With DFT (PBEsol), we obtain for Ga4Al3PAs6 [R3m, #160] a mean atomic volume of 22.4 Å3/atom. With DFT (r2SCAN), we obtain for In2Ga2AlAs5 [I-4m2, #119] ((001) plane strained biaxially by -1.6%) (remark: without LO-TO splitting) a highest Γ-point phonon frequency of 377 cm^-1. With MACE-MPA-0 (machine-learned potential), we obtain for Na2Ge2O5 [C2/m, #12] an E_form of -1.75 eV atom⁻¹. Calculations on ordered AgTe0.25S1.75 [P1, #1] ((001) plane strained biaxially by +1.2%) with DFT (r2SCAN) yield a mean atomic volume of 22.9 Å3/atom. Calculations on BaCaBiTaO6 [Cm, #8] with SevenNet-0 (machine-learned potential) yield an E_form of -2.57 eV atom⁻¹. Calculations on Cs2RbKCl2F2 [P2/m, #10] with hybrid DFT (HSE06) yield a calculated band-gap energy of 6.51 eV. Calculations on Mg2Zn2Se3Te [R3m] with DFT (r2SCAN) yield a lowest ω_opt(Γ) (< 0 if imaginary) of 39.39 cm^-1. With WC, we obtain for KMgCuSe2 [P2/c, #13] a calculated band-gap energy of 2.05 eV. With r2SCAN+rVV10, we obtain for TiRh2NiB [P4/mmm, #123] a density of states N(E) averaged over approximately EF ± 0.2 eV of 0.820 states/eV per atom, a degree of spin polarisation around EF of 78.54 % and a largest local spin magnetic moment μ_spin of 0.696 μB. Calculations on Ti2HfC [P6_3/mmc, #194] (keeping the Ti2AlC lattice) with DFT (PBEsol) yield a phonon resistivity ρph perpendicular to c at room temperature of 24.32 micro-ohm cm, a phonon-induced electrical resistivity in the c direction at room temperature of 40.93 micro-ohm cm, a λe-ph of 0.841 and a mean free path of electrons at room temperature of 6.109 nm. With DFT (r2SCAN), we obtain for ordered Sn0.25Ge0.125Si0.625 [P3m1, #156] ((0001) plane strained biaxially by +0.8%) a strain along the (0001) plane normal of -0.250 %. Calculations on LaNbO4 [Cmc21] with GW (G0W0 from PBEsol) yield a calculated band-gap energy of 4.47 eV. Measurements on LaNbO4 (monoclinic fergusonite, C2/c) find a band gap of 4.35 eV (powder, UV-vis diffuse reflectance).